| Compound | Symmetry | Case | Theory | Result | expt. |
|---|---|---|---|---|---|
| ordered Hg0.5Zn0.5S0.75Se0.25 | P3m1 | - | Stillinger-Weber (force field) | volume 23.1 Å³/atom | - |
| AlB7N8 | Cm | - | PBE+D3(BJ) | volume 9.7 Å³/atom | - |
| Ru3NiSi4 | Pm | in the Pt3NiSi4 lattice | DFT-PBEsol | mean NN distance 2.420 Å; mean bond length between the Ru site and its 10 nearest neighbours 2.622 Å | - |
| BaSrTiSnO6 | I-4 | - | SevenNet-l3i5 (machine-learned potential) | enthalpy of formation -2.65 eV atom⁻¹ | - |
| ordered CsZnCl1.5Br1.5 | P-6m2 | (10-10) biaxial strain, ε = -1.2% | DFT-PBE | m_e* 0.37 mₑ | - |
| Hf4TiCN4 | R3m | +0.75% uniaxial strain along [11-20] | DFT-PBE | density of states within about 0.2 eV of the Fermi energy 0.305 states/eV per atom; elastic strain energy 0.703 meV/atom; uniaxial stress σ (positive in tension) 2.768 GPa | - |
| Cd6Se5Te | R3 | uniaxially strained by +2% along [0001] | DFT-PBEsol | mean ε_trans -0.626 % | - |
| TiGeO4 | Cmmm | (010) biaxial strain, ε = -0.5% | DFT-PBE | volume 10.3 Å³/atom | - |
| GaAlBN3 | P63mc | - | DFT (LDA) | hole effective mass (harmonic mean over directions) 0.523 mₑ | - |
| Cd2SeTe | R-3m | - | DFT-PBEsol | volume 24.7 Å³/atom | - |
| LaScO3 | R-3c | P = 2 GPa | DFT (r2SCAN) | calculated minimum vertical band gap 4.640 eV | LaScO3 (Pnma) at ambient pressure: band gap = 6.0 eV (onset of optical conductivity) |
| ordered Ba0.5Sr0.5ZrO3 | Amm2 | +3.6% biaxial strain parallel to (001), zero out-of-plane strain | DFT-PBEsol | mean NN distance 2.234 Å; minimum distance from Zr to its nearest neighbors 2.086 Å; maximum first-shell bond length around zirconium 2.178 Å | - |